Calculated properties

r2SCAN+U predicts that Rb<sub>2</sub>Ba<sub>2</sub>Ni<sub>3</sub>O<sub>9</sub> (P-6m2) has a V/N of 17.8 Å3/atom.
r2SCAN+rVV10 predicts that MgZnSbN<sub>3</sub> (Cmc2<sub>1</sub>) has a V/N of 13.1 Å3/atom.
r2SCAN+rVV10 gives Ba<sub>3</sub>Cr<sub>4</sub>P<sub>4</sub> (I4/mmm) a V/N of 24.3 Å3/atom.
DFT-r2SCAN predicts that LuCoC (P42/mmc) has a V/N of 14.2 Å3/atom.
DFT-r2SCAN predicts that HfGe<sub>2</sub> (P-4m2) has a V/N of 18.1 Å3/atom. When HfGe2 (Cmcm) is measured, the volume is 18.03 Å³/atom (diffraction).
DFT-HSE06 gives ZnBe<sub>3</sub>Se<sub>4</sub> (P-43m) a V/N of 18.5 Å3/atom.
DFT-r2SCAN predicts that KCa2W2ReO12 (C2/c) has a V/N of 14.0 Å3/atom.
DFT-HSE06 predicts that Y<sub>12</sub>AuNb<sub>3</sub>O<sub>28</sub> (P2) has a V/N of 13.2 Å3/atom.
DFT-r2SCAN gives BiVO4 (P3221) a V/N of 17.7 Å3/atom. Experimentally, BiVO4 (Pbcn) has a volume of 13.51 Å³/atom (diffraction).
r2SCAN+rVV10 gives Cs<sub>4</sub>Bi<sub>2</sub>O<sub>5</sub> (P-1) a V/N of 25.5 Å3/atom.
r2SCAN+rVV10 gives ordered YMg<sub>0.5</sub>Cd<sub>1.5</sub>AsSe<sub>2</sub> (Cm) a V/N of 25.9 Å3/atom.
DFT-r2SCAN predicts that CaLu<sub>2</sub>HfSe<sub>6</sub> (Cmcm) has a V/N of 28.2 Å3/atom.
DFT-HSE06 gives Li<sub>2</sub>PtO<sub>3</sub> (C2/m) a V/N of 9.2 Å3/atom.
r2SCAN+rVV10 predicts that KNbSe<sub>2</sub> (R3m) has a V/N of 22.6 Å3/atom. In the lab, KNbSe2 (P63/mmc) shows a volume of 22.34 Å³/atom (diffraction).
r2SCAN+rVV10 gives NaGe<sub>10</sub>MoTe<sub>8</sub>Se<sub>4</sub> (P3m1) a V/N of 25.6 Å3/atom.
DFT-r2SCAN predicts that Ti5Re23Cu (Cm) (no spin) has a V/N of 15.1 Å3/atom.
DFT-r2SCAN predicts that ErRh3Si2 (Cccm) has a V/N of 15.6 Å3/atom.
r2SCAN+rVV10 gives In<sub>6</sub>AlAs<sub>7</sub> (Cm) a V/N of 27.2 Å3/atom.
r2SCAN+rVV10 predicts that AgCd<sub>2</sub>InS<sub>4</sub> (Cm) has a V/N of 24.6 Å3/atom.
DFT-r2SCAN gives Ti3SnC (Pm-3m) a V/N of 15.2 Å3/atom.
r2SCAN+rVV10 predicts that ZnSe (P3) has a V/N of 23.1 Å3/atom. In the lab, ZnSe (F-43m) shows a volume of 22.76 Å³/atom (diffraction).
r2SCAN+rVV10 gives ordered Hf<sub>0.75</sub>Zr<sub>0.25</sub>S<sub>2</sub> (R-3m) a V/N of 22.8 Å3/atom.
DFT-r2SCAN gives CaPbBi2Te5 (P3m1) a V/N of 35.6 Å3/atom.
DFT-r2SCAN predicts that K<sub>4</sub>P<sub>2</sub>O<sub>6</sub>·4H<sub>2</sub>O (Cc) has a V/N of 12.1 Å3/atom. In the lab, K4P2O6·4H2O (Cc) shows a volume of 12.09 Å³/atom (100 K, diffraction).